Task: estimate the HSE06@PBE result for zinc-blende GaP.
Answer: computed band gap E_g 2.25 eV
Experimentally, GaP (F-43m) has a band gap of 2.2 eV (surface-barrier photoresponse).

Q: What does DFT (PBE) give for SiSn [R3m]?
A: The density of states within about 0.4 eV of the Fermi energy is 0.128 states/eV per atom.

Task: estimate the DFT (PBE) result for hexagonal RuZrP.
Answer: ΔH_f -1.13 eV atom⁻¹

Q: What does HSE06@PBE give for the trigonal Zn2MgCd3O6 (10-10) surface [P31m, #157] (10.1-Å-thick slab)?
A: The VBM depth below vacuum is 7.02 eV.

Q: What does DFT (PBEsol) give for the (110) surface of TaC [F-43m] (15.3 Å film)?
A: The density of states within about 0.2 eV of the Fermi energy is 0.364 states/eV per atom.

Task: estimate the DFT (PBE) result for TaMoGe2Si2 [I41md].
Answer: average volume per atom 15.0 Å³ per atom

Task: estimate the DFT (PBEsol) result for the (001) surface of IrPtSi2 [P21/m] (12.1 Å film).
Answer: average nearest-neighbour interatomic distance 2.392 Å, vertical distance between the film's topmost and bottommost nuclei 10.64 Å and shortest interatomic distance 2.374 Å

Task: estimate the DFT (LDA) result for the orthorhombic NiCoGeSi (010) surface [Pmc2_1, #26] (17.5-Å-thick slab) (remark: doubtful: it includes the strain energy of another functional's geometry).
Answer: surface energy σ 2.33 J/m²

Q: What does DFT (PBE) give for the (110) surface of BeFeNiSi [F-43m] (5.7 Å film) (remark: doubtful: it includes the strain energy of another functional's geometry)?
A: The surface energy σ is 2.39 J/m².

Q: What does CHGNet 0.3.0 (machine-learned potential) give for cubic ordered Mo0.75W0.25O3 [Im-3m, #229]?
A: The Debye temperature from elastic constants is 618.9 K.

Q: What does hybrid DFT (HSE06) give for the (11-20) surface of HgTiN2 [P3m1] (6.9 Å film)?
A: The CBM depth below vacuum is 2.76 eV.

Q: What does SCAN give for TaNbW12 [Cmmm] (remark: doubtful: it includes the strain energy of another functional's geometry)?
A: The ΔH_f is -0.01 eV atom⁻¹.